DFT results

CdZn3(SeH)Se3Cl (space group P21/m) by HSE06+D3 → theoretical energy band gap 2.6 eV
Mg$_7$Be$_{16}$N$_{15}$ (space group C2/m), start: HSE06 by G₀W₀@HSE06 → lowest direct HSE06+G0W0 bandgap 3.71 eV, E$_g$^dir − E$_g$ (HSE06+G0W0) 0.23 eV
BeGeN$_2$ (space group P2$_1$), Ga-on-Ge substitution by the study of a defect (r2SCAN, against HSE06's band edges, with one trapped carrier's self-interaction removed) → defect formation energy at mid-gap under the most favorable growth conditions 0.26 eV
InTi$_2$(PO$_4$)$_3$ (space group R$\bar{3}$c) by r2SCAN → electron self-trapping energy 0.62 eV, electron polaron level below the CBM 1.42 eV
NaMg$_2$InTe$_4$ (space group Pmn2$_1$) by derived from HSE06, and from the study of doping limits (r2SCAN+rVV10, against HSE06's band edges) → energy difference between the n-type and p-type doping limits 0.86 eV
Tl$_3$NbO$_4$ (space group Pmn2$_1$), N-on-O substitution by the study of a defect (r2SCAN, against HSE06's band edges) → defect formation energy at mid-gap under the most favorable growth conditions 2.96 eV
Ca$_7$Y$_8$Mn$_8$GeNb$_8$O$_{48}$ (space group P1) by r2SCAN → ΔH$_f$ -3.0 eV atom⁻¹
Pt$_2$SbP$_3$ (space group P2$_1$) by r2SCAN+rVV10 → average volume per atom 17 Å³/atom
nickel monophosphide (space group Pbca) by r2SCAN → mass density 5.96 g/cc, energy above the convex hull of competing phases 16 meV per atom, E$_{coh}$ 4.48 eV atom⁻¹, total density of states (TDOS) at E$_F$ 0.29 per eV per atom
La$_5$CuSb$_3$ (space group P6$_3$/mcm) by PBEsol → bulk modulus B 63 GPa
Ta$_2$VN$_5$ (space group Cmcm) by r2SCAN → magnetization M 0.0 μB/atom
lithium hexafluorostannate (space group P$\bar{3}$1m) by r2SCAN+rVV10, averaged at 300 K → average hole effective mass 8.40 mₑ
bismuth oxyselenide (space group I4/mmm) by r2SCAN → mass density 9.43 g/cc, energy above the convex hull of competing phases -49 meV per atom, E$_{coh}$ 3.60 eV atom⁻¹
SrMnSiO$_5$ (space group P$\bar{1}$) by r2SCAN → maximum local magnetic moment 2.37 μ_B, saturation magnetisation μ_0M_s 0.00 T, FM stabilisation energy against the most favourable competing order -35.5 meV per magnetic atom
FeAs2 (space group Pnnm) by HSE06 → theoretical smallest direct band-gap energy E$_g$,dir 1.73 eV, theoretical energy gap including spin-orbit interaction 1.31 eV; vs measured: band gap 0.2 eV (marcasite, single crystal, electrical resistivity)
Al23VTe13S23 (space group P1), (110) surface by r2SCAN (remark: perhaps lowered by a distortion) → specific surface energy 0.6 J m⁻²